Simulation summary

* InBPAs (P3m1), +1.6% (10-10) biaxial strain, out-of-plane dimension fixed: DFT-LDA density of states within about 0.2 eV of the Fermi energy 0.093 states/eV per atom, strain energy Es 6.388 meV/atom, mean in-plane normal stress in the tension-positive convention 3.577 GPa
* ZnK4AsP (R3m), ε = +3% along [11-20], all other strain components zero: GGA-PBEsol strain energy Es 2.722 meV/atom, σ (uniaxial, tension positive) 0.870 GPa
* NaRbH2O2 (Pm): r2SCAN meta-GGA average volume per atom 16.1 Å3/atom
* Mo2SeS3, sheet, -2.4% uniaxial strain along a shortest lattice vector: DFT-LDA calculated bandgap 1.72 eV
* LuScO3 (C2/m): MACE-MPA-0+D3(BJ) (machine-learned potential) frequency of the lowest Γ-point optical mode (negative values denote imaginary frequencies) 93.02 cm-1
* Li2TaNbO6 (R-3): GGA-PBE hole eff. mass (directional harmonic avg.) 1.868 m_0
* Sb2Te3 (R-3m), -4.5% (0001) biaxial strain, out-of-plane dimension fixed: LDA (VWN) calculated bandgap 0.00 eV [expt.: unstrained Sb2Te3 (R-3m): band gap = 0.3 eV (300 K)]
* AlGaInN3 (Cc): GGA-PBE (remark: doubtful) hole eff. mass (directional harmonic avg.) 0.431 m_0
* δ1-MoN: GGA-PBE density of states within about 0.2 eV of the Fermi energy 0.540 states/eV per atom, average band velocity magnitude at EF 6.324 10⁵ m/s
* InSe, sheet: PET-OMat-S (machine-learned potential) (remark: without LO-TO splitting) highest-frequency Γ mode without LO–TO splitting 216 cm-1
* β-Si3N4 (P63/m), +1.2% biaxial strain in the (0001) plane: GGA-PBEsol average volume per atom 10.7 Å3/atom [expt.: unstrained Si3N4 (P63/m): volume = 10.40 Å³/atom (295 K, diffraction)]
* PtMoS4 (P2/m): PBE+D3(BJ) density ρ 6.490 g/cm^3, mean nearest-neighbour (NN) spacing 2.404 angstrom, unit-cell parameter a 5.092 angstrom, b 3.385 angstrom, unit-cell parameter c 6.225 angstrom, conventional unit-cell parameter β 91.16 deg
* AlScN2 (P3m1), lattice parameters set to InAlN2 values: GGA-PBE calculated minimum direct band gap 2.866 eV
* ZnCd2N2 (I4/mmm), ε = +1.5% along [110], all other strain components zero: GGA-PBEsol density of states within about 0.2 eV of the Fermi energy 0.097 states/eV per atom, strain energy Es 1.400 meV/atom, σ (uniaxial, tension positive) 2.108 GPa
* GeSi11 (Cm), +3.6% (001) biaxial strain: GFN1-xTB (tight binding) average volume per atom 23.2 Å3/atom
* PdRuFe2 (Pmmm): PET-OMat-S (machine-learned potential) (remark: without LO-TO splitting) highest-frequency Γ mode without LO–TO splitting 224 cm-1